{"formula": "Mg3ZnSe3Te", "sg": "P1", "xc": "DFT (LDA)", "formation energy [eV per atom]": -1.0}
{"formula": "In2Al2N3As", "sg": "Cm", "case": "(010) surface, 3.5 Å film", "xc": "DFT-PBEsol", "surface energy [J/m²]": 0.6}
{"formula": "FeCoSi4", "sg": "R-3m", "case": "(11-20) surface, 5.6 Å film", "xc": "DFT-PBE", "remark": "doubtful", "density of states within about 0.2 eV of the Fermi level [states/eV per atom]": 0.542}
{"formula": "monoclinic ZrSnSSe₃", "sg": "Cm", "case": "isolated sheet, 1 layer", "xc": "PBE+D3(BJ)", "work function [eV]": 5.8}
{"formula": "rhombohedral KNaI₂(112̄0)", "sg": "R3̄m", "case": "9.4 Å film", "xc": "PW91", "remark": "doubtful: it includes the strain energy of another functional's geometry", "surface energy [J/m²]": 0.2}
{"formula": "MnBi₂Te₄", "case": "neutral Te vacancy defect (next to 3 Mn) in a sheet, 28-atom cell, from the pure elements", "xc": "DFT-PBEsol", "formation energy [eV]": 2.2}
{"formula": "monoclinic Ag₃Cu₃Sn₂", "sg": "Pm", "case": "Mg replacing Ag (site 3 of 3), 1 in 12", "xc": "DFT-PBEsol", "density of states within about 0.4 eV of the Fermi level [states/eV per atom]": 0.244}
{"formula": "tetragonal PtIr₂Au₃", "sg": "P4mm", "xc": "DFT-PBE", "density of states within about 0.4 eV of the Fermi level [states/eV per atom]": 0.661}
{"formula": "monoclinic In₅NAs₄", "sg": "Cm", "case": "neutral As vacancy defect (site 3 of 4), 30-atom cell", "xc": "DFT-r2SCAN", "density of states within about 0.4 eV of the Fermi level [states/eV per atom]": 0.119}
{"formula": "rock-salt barium telluride(110)", "case": "12.5 Å film", "xc": "HSE06@PBE", "calculated smallest direct gap [eV]": 1.975}
{"formula": "Sc2InAlN4", "sg": "Cm", "xc": "DFT-PBE", "shear modulus (Hill average) [GPa]": 122.1, "Young's modulus (Hill average) [GPa]": 302.6, "Poisson's ratio (Hill average)": 0.239}
{"formula": "MnFeNi", "sg": "I4mm", "case": "(110) surface, 6.9 Å film", "xc": "MEAM (force field)", "remark": "not the ground state", "surface energy [J/m²]": 1.9}
{"formula": "Nb", "sg": "Im-3m", "case": "(110) surface, 13.8 Å film", "xc": "optB86b-vdW", "density of states within about 0.2 eV of the Fermi level [states/eV per atom]": 1.407}
{"formula": "LiNbS3", "sg": "R3c", "xc": "DFT (LDA)", "remark": "doubtful: it includes the strain energy of another functional's geometry", "formation energy [eV per atom]": -1.1}
{"formula": "monoclinic SnGeSeTe", "sg": "Pm", "case": "isolated sheet, 1 layer", "xc": "r2SCAN+rVV10", "remark": "doubtful", "ionization energy [eV]": 4.8}
{"formula": "Sn2GeSiN4", "sg": "Pma2", "xc": "SevenNet-0 (machine-learned potential)", "formation energy [eV per atom]": -0.2}
{"formula": "cubic SmCd", "sg": "Pm3̄m", "experiment": "saturation moment per atom 0.025 μB (polycrystal, 77 K, magnetization)", "xc": "DFT-PBE", "magnetic moment [μB per atom]": 3.0}
{"formula": "HfTiO4", "sg": "P21", "case": "(100) surface, 9.7 Å film", "xc": "MACE-MPA-0 (machine-learned potential)", "surface energy [J/m²]": 1.1}
{"formula": "hexagonal LaCu₂(112̄0)", "sg": "P6/mmm", "case": "6.4 Å film", "xc": "DFT-PBEsol", "work function [eV]": 3.4}
{"formula": "zinc-blende aluminum antimonide(110)", "case": "13.1 Å film", "xc": "DFT-PBEsol", "surface energy [J/m²]": 0.6}
{"formula": "trigonal CdSiCS(112̄0)", "sg": "P3m1", "case": "8.3 Å film", "xc": "DFT-PBEsol", "electron affinity [eV]": 4.0}
{"formula": "Sn2Ge3Si3", "sg": "P3m1", "case": "In substituting for Sn (next to 1 Ge and 3 Si), 25% In", "xc": "DFT-r2SCAN", "lattice constant a [Å]": 4.068, "lattice constant c [Å]": 13.70, "mean distance from the doped site to its 4 nearest neighbours [Å]": 2.605, "change in volume per atom [%]": -0.384}
{"formula": "orthorhombic PtNiGe₂", "sg": "Pmc2₁", "xc": "DFT (LDA)", "density of states within about 0.2 eV of the Fermi level [states/eV per atom]": 0.269}
{"formula": "triclinic Al₄P₂AsSb", "sg": "P1", "case": "neutral interstitial Al, 32-atom cell", "xc": "DFT-PBE", "largest shift of a host atom [Å]": 0.197}
{"formula": "trigonal TiMoW₂Fe₈", "sg": "P3m1", "xc": "DFT (LDA)", "density [g/cm³]": 11.62, "mean distance to the nearest neighbour [Å]": 2.391, "lattice constant a [Å]": 4.602, "lattice constant c [Å]": 7.470, "mean distance from Mo to its 16 nearest neighbours [Å]": 2.718, "mean distance from W to its 16 nearest neighbours [Å]": 2.719}
{"formula": "monoclinic In₆AlGaN₈", "sg": "Cm", "xc": "GFN1-xTB (tight binding)", "remark": "doubtful: the cell and its end members may not have kept one structure", "energy of mixing from In3AlN4 and In3GaN4 in the C2/m structure [meV/atom]": -6.501}
{"formula": "rhombohedral LiPtF₆", "sg": "R3̄", "case": "Sb replacing Pt, 1 in 4", "xc": "DFT-PBEsol", "remark": "doubtful", "density of states within about 0.4 eV of the Fermi level [states/eV per atom]": 0.461}
{"formula": "orthorhombic MgHg₄Te₅", "sg": "F222", "case": "In replacing Hg (site 1 of 2), 1 in 12", "xc": "DFT-r2SCAN", "remark": "doubtful: it includes the strain energy of another functional's geometry", "substitution energy [eV]": 0.0}
{"formula": "cubic Ba₂ZrTiO₆", "sg": "Fm3̄m", "case": "Sb replacing Zr, 1 in 4", "xc": "DFT-PBE", "remark": "doubtful", "net spin moment of the cell [μB]": 0.405, "largest spin moment on one atom [μB]": 0.103}
{"formula": "rhombohedral Cd₂SSe", "sg": "R3m", "xc": "DFT-PBEsol", "lattice constant a [Å]": 4.201, "lattice constant c [Å]": 20.62, "density [g/cm³]": 5.310, "mean distance to the nearest neighbour [Å]": 2.546, "shortest distance between two atoms [Å]": 2.517}
{"formula": "monoclinic indium monoselenide", "case": "isolated sheet, 3 layers", "xc": "PET-OMat-S+D3(BJ) (machine-learned potential)", "cleavage energy [J/m²]": 0.5}
{"formula": "Ge2Si", "sg": "C2/m", "case": "Al substituting for Si, 25% Al", "xc": "DFT (LDA)", "calculated gap between filled and empty levels [eV]": 0.000}